Cd8S5Se3 (space group P3m1), Cl substituting for S (site 3 of 5), 1 in 15 by PBEsol => substitution energy 0.40 eV
SnGeS₂Se₂ (space group Pm), isolated sheet, 1 layer thick by PBE+D3(BJ) (remark: doubtful) => electron affinity (EA) 5.68 eV
silver subfluoride (Ag₂F) (space group P3̄m1) by PBEsol => mean atomic volume 14.4 Å³ per atom; vs experiment: volume 14.56 Å³/atom (diffraction)
rock-salt RbH (space group Fm-3m), (110) surface, 8.4 Å film by TPSS => E_vac − E_VBM 3.27 eV
LaSO (space group Cmce), (110) face, thickness t = 10.7 Å by PBEsol+D3(BJ) => calculated band-gap energy 1.82 eV; vs experiment: LaSO (Cmce): optical gap 2.56 eV (the onset of absorption within the sulphur pairs, at an unstated temperature, by diffuse reflectance, on a powder)
In₂Al₂GaAs₅ (space group C2) by PBE+D3(BJ) (remark: doubtful: it includes the strain energy of another functional's geometry) => heat of formation -0.30 eV/atom
HfZr₂N₃ (space group P3̄m1), (101̄0) face, thickness t = 11.1 Å by r²SCAN+rVV10 (remark: doubtful: it includes the strain energy of another functional's geometry) => surface energy 2.87 J m-2
Ba₂ScTaO₆ (space group Amm2) by PBE => heat of formation -3.12 eV/atom
Pd₂GeSi (space group Pmc2₁), (010) face, thickness t = 12.6 Å by r2SCAN (remark: doubtful: it includes the strain energy of another functional's geometry) => surface energy 1.60 J m-2
Sn₂GeSi (space group P3m1), substitutional In impurity at the Sn site (In_Sn) (next to 1 Si and 3 Sn), with 6.25% indium by r2SCAN => cell length a 4.251 Å, unit cell dimension c 14.23 Å, average distance from the impurity site to the 4 nearest atoms 2.696 Å, ΔV/V (per-atom volumes) -0.385 %
Cu3Se2 (space group Cmm2), Br substituting for Se (8-fold site), 1 in 12 by PBEsol => cell length a 5.330 Å, unit cell dimension b 5.590 Å, unit cell dimension c 5.570 Å, average distance from the impurity site to the 8 nearest atoms 2.870 Å, ΔV/V (per-atom volumes) 1.870 %
titanium(III) bromide (space group R3̄) by HSE06 => maximum site-projected spin moment 0.858 Bohr magnetons